DFT results

Au2SnPSb (Amm2, no. 38)
functional: DFT-r2SCAN
remark: doubtful: it includes the strain energy of another functional's geometry
E_f: 0.08 eV per atom

Bi2RuAlO6 (Fm-3m), at 4 GPa
functional: DFT-PBE
remark: doubtful
max. atomic spin moment ms: 0.309 Bohr magnetons

TiPBr (P-6m2)
functional: r2SCAN+rVV10
remark: doubtful: the gap is so narrow that the bands may be crossed or inverted
calculated energy band gap: 0.06 eV

Si5C3 (P-43m, no. 215), biaxially strained by +3% in the (001) plane
functional: PBEsol+D3
calculated energy band gap: 0.00 eV

titanium monosilicide (Cmmm, no. 65), biaxially strained by +3% in the (001) plane, cell otherwise fixed
functional: DFT (LDA)
lowest q = 0 optical phonon frequency ν_opt (minus sign if imaginary): 120.6 1/cm

Ge4Si (Imma), -1% biaxial strain in the (010) plane
functional: DFT-PBEsol
d_max from Ge to its first coordination shell: 2.445 angstrom
strain perpendicular to the (010) plane: 0.482 %

Al (Fm-3m), started as fcc
functional: optB88-vdW
electronic DOS in a window of about ±0.2 eV centered on the Fermi energy: 0.408 states/eV per atom
mean carrier speed at the Fermi energy: 14.59 10⁵ m/s
GH: 18.49 GPa
E_VRH: 50.89 GPa
ΔE vs. HCP: -31.28 meV atom⁻¹
measured: shear modulus = 26.1 GPa (fcc, polycrystal), Young's modulus = 68.9 GPa (fcc, 298 K)

TiBrCl (P4/nmm, no. 129)
functional: DFT (LDA)
E_f: -1.27 eV per atom

CsKCl2 (R-3m), at 6 GPa
functional: GW (G0W0@PBEsol)
calculated smallest direct gap: 7.934 eV

CuSbBr4 (P2/m, no. 10), at p = 1 GPa
functional: DFT (LDA)
volume per atom: 25.4 A^3/atom

YAl3O6 (C2/m, no. 12), biaxially strained by -2.4% in the (001) plane
functional: DFT-r2SCAN
a: 10.42 angstrom
length of lattice vector b: 3.177 angstrom
unit cell dimension c: 6.929 angstrom
density: 4.015 g/cm3
average nearest-neighbour interatomic distance: 1.812 angstrom
shortest Y–neighbor distance in the first coordination shell: 2.206 angstrom

TiSnNbS6 (P3m1), -2% uniaxial strain along [11-20]
functional: PBE+D3(BJ)
a: 3.453 angstrom
unit cell dimension c: 17.12 angstrom
density: 4.297 g/cm3
average nearest-neighbour interatomic distance: 2.474 angstrom
shortest Sn–neighbor distance in the first coordination shell: 2.516 angstrom
d_max from Sn to its first coordination shell: 2.533 angstrom

Ba2AgSb (Fm-3m, no. 225)
functional: DFT-r2SCAN
lowest q = 0 optical phonon frequency ν_opt (minus sign if imaginary): 58.20 1/cm

In8Se7S (Cm, no. 8)
functional: DFT (LDA)
remark: doubtful: it includes the strain energy of another functional's geometry
E_f: -0.48 eV per atom

SnGeSi (Imm2, no. 44), biaxially strained by +1.6% in the (100) plane
functional: DFT-r2SCAN
electronic DOS in a window of about ±0.2 eV centered on the Fermi energy: 0.069 states/eV per atom
energy difference ΔE with respect to the unstrained lattice: 5.603 meV atom⁻¹
mean in-plane stress (negative in compression): 2.193 GPa

RbLiBa2Cl6 (P4/mmm, no. 123), at p = 3 GPa
functional: DFT-PBE
volume per atom: 38.2 A^3/atom

Cd4S3Se (P3m1)
functional: DFT-PBEsol
volume per atom: 25.6 A^3/atom

GeSb2Te4, sheet, +0.5% uniaxial strain in its plane, at right angles to a shortest lattice vector
functional: DFT-r2SCAN
energy difference ΔE with respect to the unstrained lattice: 0.108 meV atom⁻¹
2D uniaxial stress σ (positive in tension): 0.404 N/m

CsPbBr2Cl (P4/mmm, no. 123), biaxially strained by +2% in the (110) plane, cell otherwise fixed
functional: AM05
energy difference ΔE with respect to the unstrained lattice: 5.596 meV atom⁻¹
mean in-plane stress (negative in compression): 1.068 GPa

fcc elemental ruthenium
functional: DFT-PBEsol
bulk modulus K: 345 GPa
measured: Ru (P63/mmc): bulk modulus = 320.8 GPa (298 K, isothermal)

Hf6TaCr3B8 (P6/mmm, no. 191)
functional: DFT-PBE
max. atomic spin moment ms: 0.480 Bohr magnetons

SnSi4C5 (Cm, no. 8)
functional: DFT-PBEsol
E_f: -0.02 eV per atom

rhombohedral Sb (R-3m)
functional: SevenNet-0 (machine-learned potential)
remark: without LO-TO splitting
maximum zone-center phonon frequency (no LO-TO splitting): 136 1/cm
measured: highest zone-centre phonon = 149.8 cm⁻¹ (A7 (Sb-I), 300 K, Raman spectroscopy)

InAlSb2 (Cm, no. 8), -1% uniaxial deformation along [001]
functional: DFT-PBEsol
hole effective mass (harmonic mean over directions): 0.110 m_0
energy difference ΔE with respect to the unstrained lattice: 0.542 meV atom⁻¹
stress along the uniaxial loading direction (positive for tension): -0.542 GPa